DFT-PBEsol gives tetragonal Li2Na2STe (space group P4mm) a formation enthalpy of -0.88 eV per atom. DFT (LDA) gives orthorhombic NbIr intermetallic (space group Cmcm) (remark: doubtful: it includes the strain energy of another functional's geometry) a formation enthalpy of -0.48 eV per atom. DFT-HSE06 predicts that monoclinic potassium hafnium oxide (KHfO3) (space group C2/m) has a formation enthalpy of -2.60 eV per atom. OFR2 gives orthorhombic Ti5Ta intermetallic (space group Cmmm) (remark: doubtful: it includes the strain energy of another functional's geometry) a formation enthalpy of 0.12 eV per atom. DFT (LDA) predicts that orthorhombic HgMg3TeSe3 (space group Amm2) has a formation enthalpy of -0.89 eV per atom. DFT-PBEsol predicts that orthorhombic ZrCoZn intermetallic (space group Cmcm) has a formation enthalpy of -0.39 eV per atom. DFT-HSE06 gives orthorhombic barium copper indium sulfide (BaCu2InS4) (space group I222) a formation enthalpy of -0.88 eV per atom. optB88-vdW predicts that monoclinic InAsS3 (space group C2/m) (remark: doubtful: it includes the strain energy of another functional's geometry) has a formation enthalpy of -0.38 eV per atom. SevenNet-l3i5 (machine-learned potential) gives rhombohedral KIBr2 (space group R-3m) a formation enthalpy of -1.06 eV per atom. LAK gives tetragonal lanthanum scandium rhodium silicide (LaScRhSi2) (space group I-4m2) (remark: doubtful: it includes the strain energy of another functional's geometry) a formation enthalpy of -0.91 eV per atom. PET-MAD-S 1.6 (machine-learned potential) gives cubic Nb3Mo intermetallic (space group Fm-3m) a formation enthalpy of -0.03 eV per atom. rVV10 gives tetragonal hafnium niobium telluride (Hf2NbTe2) (space group I4/mmm) a formation enthalpy of -0.52 eV per atom. DFT-HSE06 gives WMo5 (space group C2/m) a formation enthalpy of 0.00 eV per atom. DFT-HSE06 gives tetragonal MoIrNiZn intermetallic (space group I-4m2) a formation enthalpy of -0.10 eV per atom. DFT-PBEsol gives monoclinic strontium calcium palladium silicide (Sr2CaPd3Si6) (space group C2/m) a formation enthalpy of -0.65 eV per atom. PET-OMAD-S (machine-learned potential) gives cubic beryllium mercury sulfide (BeHg3S4) (space group P-43m) a formation enthalpy of -0.38 eV per atom. r2SCAN+D3(BJ) gives rocksalt magnesium selenide a formation enthalpy of -1.49 eV per atom. Experimentally, it has a formation enthalpy of -293 kJ/mol (powder, tabulated experimental enthalpy). RPA@r2SCAN gives cubic lithium hexafluorotantalate (space group Fm-3m) a formation enthalpy of -3.32 eV per atom. DFT-r2SCAN gives TaW3 (space group Immm) a formation enthalpy of -0.09 eV per atom. DFT-PBEsol gives tetragonal K5LiO2Po (space group P4/mmm) a formation enthalpy of -1.12 eV per atom. r2SCAN+rVV10 gives orthorhombic La4NiIn3 intermetallic (space group Pmm2) a formation enthalpy of -0.47 eV per atom. PET-MAD-S 1.6+D3(BJ) (machine-learned potential) gives orthorhombic Cs4K2Rb2Se3S (space group Fmm2) a formation enthalpy of -1.28 eV per atom. LAK gives tetragonal RbLi2SeCl (space group I4mm) a formation enthalpy of -1.70 eV per atom. DFT-PBEsol predicts that tetragonal copper gold gallium sulfide (CuAuGa2S4) (space group I-4) has a formation enthalpy of -0.49 eV per atom. DFT-PBEsol predicts that rhombohedral Hg3Sn2Se4Te (space group R3m) has a formation enthalpy of -0.25 eV per atom. mBEEF predicts that rhombohedral potassium ruthenium selenide (KRuSe2) (space group R3m) has a formation enthalpy of -0.55 eV per atom. MS-PBEl gives YCsO2 (space group P63/mmc) a formation enthalpy of -2.40 eV per atom. DFT (LDA) predicts that tetragonal zirconium silver silicide (Zr2AgSi) (space group P4/mmm) has a formation enthalpy of -0.41 eV per atom. DFT-r2SCAN gives cubic LiTiRuBi intermetallic (space group F-43m) a formation enthalpy of -0.34 eV per atom. SOGGA gives orthorhombic Mg5TiGa2 intermetallic (space group C222) a formation enthalpy of -0.03 eV per atom. rVV10 gives tetragonal Mn2Co4In3Ga3 intermetallic (space group I4/mmm) (remark: doubtful: it includes the strain energy of another functional's geometry) a formation enthalpy of 0.11 eV per atom. PET-OMAD-S (machine-learned potential) predicts that ZrVSn (space group P4/nmm) has a formation enthalpy of -0.34 eV per atom.